Pt6TaGeSi (space group P-6) by DFT-PBEsol → volume 15.4 Å³ per atom
W3MoSe8 (tungsten molybdenum selenide) (space group Pmm2), +1.6% uniaxial strain along [100] by GFN1-xTB (tight binding) → volume 19.3 Å³ per atom
SrFe2Ge2O8 (space group P-3) by PBE+U → volume 16.1 Å³ per atom
Pb2HfTiO6 (lead hafnium titanium oxide) (space group P4/mmm) by DFT-PBEsol → volume 13.0 Å³ per atom
Pb5In3 (space group P3m1) by PET-OMat-S (machine-learned potential) → volume 30.7 Å³ per atom
GeO2 (space group C2221) by DFT (r2SCAN) → volume 16.2 Å³ per atom; vs expt.: GeO2 (P42/mnm): volume = 9.22 Å³/atom (diffraction)
Co2Ge (cobalt germanide) (space group Pnma), -2% biaxial strain in the (010) plane by PET-OMat-S (machine-learned potential) → volume 11.3 Å³ per atom
Na2Zn2O3 (sodium zinc oxide) (space group P2_1/c), -2.4% biaxial strain in the (100) plane by DFT (r2SCAN) → volume 12.4 Å³ per atom; vs expt.: unstrained Na2Zn2O3 (P21/c): volume = 12.91 Å³/atom (diffraction)
KLaTi2O6 (potassium lanthanum titanium oxide) (space group Amm2) by DFT-PBE → volume 12.3 Å³ per atom
Mo2Se3Te (space group P3m1) by MACE-MPA-0+D3(BJ) (machine-learned potential) → volume 21.3 Å³ per atom
InAlB2N4 (space group Pm) by PET-OMat-S (machine-learned potential) → volume 10.5 Å³ per atom
TiRuO3 (titanium ruthenium oxide) (space group R-3) by DFT (r2SCAN) → volume 10.4 Å³ per atom
GeSi5N8 (space group F-43m) by MACE-MPA-0 (machine-learned potential) → volume 8.7 Å³ per atom
Hf2Ti2VN5 (space group R-3m), -3% uniaxial strain along [11-20] by PET-OMAD-S (machine-learned potential) → volume 9.8 Å³ per atom
In4P3As (space group R-3m), -2.4% biaxial strain in the (10-10) plane by MACE-MPA-0 (machine-learned potential) → volume 21.1 Å³ per atom
chloromagnesite (MgCl2) by DFT (LDA) → volume 20.9 Å³ per atom; vs expt.: volume = 21.88 Å³/atom (diffraction)